Simulation summary

1. NiTiSc (P-62m), Nb_Sc, 1 in 9: SCAN+rVV10 density of states within about 0.4 eV of the Fermi level 0.834 states/eV per atom
2. Nb3TaTi (P-1), neutral v_Ti, 30-atom cell, from the pure elements: PET-OMAD-S (machine-learned potential) formation energy 2.58 eV
3. Ga2In2S3Se3 (C2), (100) facet, 4.8 Å film: r2SCAN calculated smallest direct gap 1.213 eV
4. AgAuMgBa (R3m), (11-20) facet, 4.7 Å film: PET-MAD-S 1.6 (machine-learned potential) surface energy 0.67 J/m2
5. SnZrTe3S, 2D sheet: r2SCAN (remark: doubtful: the cell and its end members may not have kept one structure) energy of mixing from ZrSnTe4 and ZrSnS4 as such sheets -29.24 meV/atom
6. BiAg3Se4 (I-42m): HSE06 density of states within about 0.4 eV of the Fermi level 0.169 states/eV per atom
7. TiTlCs2Br6 (I4/mmm), I_Br, 1 in 18: r2SCAN net spin moment of the cell 3 μB, largest spin moment on one atom 0.896 μB
8. CoYb3 (Pnma), (100) facet, 3.6 Å film: PET-OMat-S (machine-learned potential) surface energy 1.18 J/m2
9. HfMoSb4 (Cm): r2SCAN+D3(BJ) calculated gap between filled and empty levels 0.017 eV
10. Ti2Cr2C3N (R-3m), neutral Ti-on-Cr antisite, 32-atom cell: rev-vdW-DF2 density of states within about 0.4 eV of the Fermi level 0.508 states/eV per atom
11. NiVSi (Pnma): r2SCAN density of states within about 0.4 eV of the Fermi level 0.731 states/eV per atom
12. Sc4As3Te (Cmmm), Zr_Sc (next to 5 As and 1 Te), 1 in 16: r2SCAN density of states within about 0.4 eV of the Fermi level 0.324 states/eV per atom
13. Ag2CaGeS4 (I222), (100) facet, 6.8 Å film: rev-vdW-DF2 electron affinity 4.62 eV
14. ilmenite-type magnesium metasilicate, Se_Mg, 1 in 14: HSE06 calculated widest gap near the Fermi level 3.951 eV, calculated gap between filled and empty levels 3.951 eV [expt.: undoped MgSiO3 (enstatite, Pbca): band gap = 8.8 eV (300 K, normal-incidence specular reflectance)]
15. AlInAsSb (Pmmn), (100) facet, 17.5 Å film: PBEsol mean distance to the nearest neighbour 2.724 Å, distance between the film's outermost nuclei 15.70 Å, shortest distance between two atoms 2.543 Å
16. ordered CdS0.25Se0.75 (Pm), neutral Se_S (site 1 of 2), 32-atom cell: LDA calculated widest gap near the Fermi level 0.384 eV, calculated gap between filled and empty levels 0.384 eV
17. La2SeSTe4, neutral Se vacancy in a sheet, 32-atom cell, from the pure elements: HSE06 (remark: doubtful: it includes the strain energy of another functional's geometry) formation energy 3.96 eV
18. KNa4I5 (Immm), Ca substituting for K, 1 in 5: LDA calculated widest gap near the Fermi level 3.450 eV, calculated gap between filled and empty levels 0.000 eV
19. In3PAs2 (P3m1), neutral v_In (site 3 of 6), 48-atom cell: SCAN+rVV10 (remark: doubtful: the moment doesn't fit the electron count, so bands are partly filled on this k-mesh) net spin moment of the cell 0.557 μB, largest spin moment on one atom 0.092 μB
20. Ga7Al7O12F2 (P-1), middle pair: r2SCAN density of states within about 0.4 eV of the Fermi level 0.091 states/eV per atom
21. WCaSr2O6 (P2_1/c): HISS+SOC calculated widest gap near the Fermi level 5.471 eV, calculated gap between filled and empty levels 5.471 eV [expt.: band gap = 3.6 eV (powder, diffuse reflectance)]
22. Mg3La4Y (P4/mmm), Ba substituting for La (13-fold site), 1 in 16: BEEF-vdW (remark: doubtful: it includes the strain energy of another functional's geometry) substitution energy 0.54 eV
23. double perovskite ScSr2SbO6 (P2_1/c), (010) facet, 11.4 Å film: WC (remark: doubtful: it includes the strain energy of another functional's geometry) surface energy 1.45 J/m2
24. WTaN2 (Cmc2_1), (110) facet, 8.1 Å film: HISS (remark: doubtful: it includes the strain energy of another functional's geometry) surface energy 2.39 J/m2